Simulation summary

orthorhombic Ni4P3Ti2 (#38)
functional: DFT (PBEsol)
smallest principal plasma frequency: 2.30 eV
intraband plasma frequency maximised over crystal directions: 2.70 eV
rms Fermi velocity: 2.40 10⁵ m/s
ρλ figure of merit: 20.8 10⁻¹⁶ Ω m²
ρλ along the best axis: 19.3 10⁻¹⁶ Ω m²
resistivity–mean free path product along the least favorable axis: 21.7 10⁻¹⁶ Ω m²

ScMoB3 (Cmcm)
functional: r2SCAN meta-GGA
computed band gap Eg: 0.00 eV

monoclinic Cs2HfLi2Te4 (#12)
functional: r2SCAN meta-GGA
enthalpy of formation: -1.21 eV atom⁻¹

O1-lithium titanium disulfide
functional: vdW-DF3-opt2
computed band gap Eg: 0.00 eV

tetragonal lanthanum oxide chloride (#129)
functional: optB86b-vdW
magnetic moment per atom: 0.00 Bohr magnetons per atom

monoclinic calcium silicon nitride (#9)
functional: r2SCAN+rVV10
V/N: 12.1 Å³/atom
experiment: CaSiN2 (Pbca): volume 12.11 Å³/atom (150 K, diffraction)

monoclinic Be4S5Zn (#8)
functional: HSE06 hybrid DFT
computed band gap Eg: 3.94 eV

Ca3MgSi2O8 (P21/c)
functional: r2SCAN, quasi-harmonic to first order
mean linear thermal expansion coefficient at 300 K from r2SCAN: 10.4 ppm/K
r2SCAN average linear TEC in the range 300–1000 K: 11.9 ppm/K
r2SCAN Grüneisen parameter γ at 300 K: 1.31
(∂P/∂T)_V at 300 K (r2SCAN): 3.31 MPa/K
experiment: linear thermal expansion coefficient 13.4 10⁻⁶/K (merwinite, 273 to 1473 K)